DFT results

We ran SCAN+rVV10 on Cd<sub>2</sub>HgSeTe<sub>2</sub> (P1) and found that its theoretical band gap is 0.23 eV.
When CdSeTe<sub>4</sub>Zn<sub>4</sub> (R3m) (+2.4% biaxial strain in the (10-10) plane, other dimensions held) is calculated with Stillinger-Weber (force field), the energy relative to the unstrained cell is 12.41 meV/atom and the mean in-plane stress, positive in tension is 2.861 GPa.
We ran r²SCAN on CuCd2Zn3O6 (R3) and found that its density is 6.145 g/cm³, its mean distance to the nearest neighbour is 1.998 Å, its lattice constant a is 5.753 Å, its lattice constant c is 16.42 Å and its mean distance from the Cu site to its 4 nearest neighbours is 1.957 Å.
When As<sub>3</sub>BiCa<sub>2</sub>Sr<sub>2</sub>Zn<sub>2</sub> (Cm) is calculated with r²SCAN, the hole mass (harmonic mean over directions) is 0.179 m_e, the highest zone-centre vibration of the computed cell is 251.8 cm⁻¹ and the energy of mixing from SrCaZnAs2 and SrCaZnBi2 in the Cmc21 structure is 13.07 meV/atom.
We ran HSE on V<sub>2</sub>C (divanadium carbide) (R-3m) and found that its formation energy is -0.51 eV/atom. Experimentally, V2C (phase not stated) has a formation enthalpy of -35.4 kcal/mol, or -0.512 eV/atom (298 K).
When Mg2PtCu (I4/mmm) (on the lattice of Mg2PtPd) is calculated with WC, the density of states within about 0.2 eV of the Fermi level is 0.343 states/eV per atom and the mean Fermi velocity is 9.418 10⁵ m/s.
We ran DD-PBE0 on YScIn2N4 (C2/m) and found that its theoretical band gap is 2.71 eV.
When LaLuAg2Cu2Zn6 (Imm2) (-1.6% biaxial strain in the (010) plane) is calculated with GGA-PBEsol, the density of states within about 0.4 eV of the Fermi level is 0.438 states/eV per atom, the energy relative to the unstrained cell is 4.903 meV/atom and the mean in-plane stress, positive in tension is -3.041 GPa.
When chromium iron selenide (CrFeSe<sub>2</sub>) (P-4m2) is calculated with rVV10 (remark: not the ground state), the density of states within about 0.2 eV of the Fermi level is 0.485 states/eV per atom, the mean Fermi velocity is 2.860 10⁵ m/s, the spin polarisation near the Fermi level is 12.53 %, the shear modulus (Hill average) is 23.41 GPa, the Young's modulus (Hill average) is 59.34 GPa and the elastic constant C11 is 97.04 GPa.
When tantalum copper germanide (TaCuGe) (P6<sub>3</sub>/mmc) is calculated with r²SCAN (remark: without LO-TO splitting), the highest zone-center phonon frequency is 249 cm-1.
When NbSn3S8 (P-3m1) is calculated with r2SCAN+D3(BJ), the density of states within about 0.4 eV of the Fermi level is 0.287 states/eV per atom and the highest zone-centre vibration of the computed cell is 342.2 cm⁻¹.
We ran SevenNet-l3i5 (machine-learned potential) on strontium gold indium germanide (SrAuIn<sub>2</sub>Ge) (I4mm) and found that its shear modulus (Hill average) is 8.27 GPa, its Young's modulus (Hill average) is 23.52 GPa, its elastic constant C11 is 59.78 GPa, its elastic constant C12 is 40.12 GPa, its elastic constant C13 is 46.85 GPa and its elastic constant C33 is 77.60 GPa.
When barium copper oxide (BaCu<sub>2</sub>O<sub>2</sub>) (I4<sub>1</sub>/amd) is calculated with DD-RSH-CAM, the theoretical band gap is 3.51 eV.
We ran rVV10 on PtSeTe (P-3m1) (-2.25% uniaxial strain along [1-100]) and found that its theoretical band gap is 0.00 eV.
We ran r2SCAN+D4+SOC on magnesium copper aluminum selenide (Mg<sub>2</sub>CuAlSe<sub>4</sub>) (I-42m) (-1.5% biaxial strain in the (100) plane) and found that its volume is 23.4 Å³/atom.
We ran r2SCAN+D3(BJ)-ATM on AgK<sub>5</sub>O<sub>2</sub>Po (P4/mmm) (remark: doubtful) and found that its mean electron effective mass is 1.07 m_e.
We ran GGA-PBEsol on Zr4SnC2As (P-6m2) and found that its elastic constant C44 is 115.6 GPa, its Poisson's ratio (Hill average) is 0.237, its longitudinal speed of sound in a polycrystal is 6.276 km/s, its transverse speed of sound in a polycrystal is 3.683 km/s and its elastic Debye temperature is 474.5 K.
We ran HSE on TaTiN2 (Pmc21) (remark: doubtful: it includes the strain energy of another functional's geometry) and found that its formation energy is -1.08 eV/atom.
When SrMgPtGe2 (I-4m2) (+2.25% biaxial strain in the (001) plane) is calculated with r2SCAN+D3(BJ)-ATM, the volume is 20.8 Å³/atom.
We ran HSE on CdSTe<sub>4</sub>Zn<sub>4</sub> (I-4) and found that its density is 5.433 g/cm³, its mean distance to the nearest neighbour is 2.541 Å, its lattice constant a is 9.600 Å, its lattice constant c is 6.079 Å and its mean distance from the Cd site to its 4 nearest neighbours is 2.805 Å.
We ran r²SCAN on LiH (lithium hydride) (R3m) (remark: without LO-TO splitting) and found that its highest zone-center phonon frequency is 1160 cm-1. Experiment gives LiH (Fm-3m) a highest zone-centre phonon of 590.4 cm⁻¹ (zone-centre TO phonon).
We ran WC on Cu<sub>2</sub>SSe<sub>3</sub>SiZn (Cm) (+1.6% biaxial strain in the (001) plane) and found that its theoretical band gap is 0.45 eV.
When aluminum tin telluride (AlSnTe<sub>3</sub>) (P-31m) (+1% biaxial strain in the (0001) plane) is calculated with r2SCAN+rVV10 (remark: without LO-TO splitting), the highest zone-center phonon frequency is 270 cm-1.
When scandium indium aluminum nitride (Sc<sub>3</sub>InAlN<sub>5</sub>) (I4mm) is calculated with PET-MAD-S 1.6 (machine-learned potential), the formation energy is -1.53 eV/atom.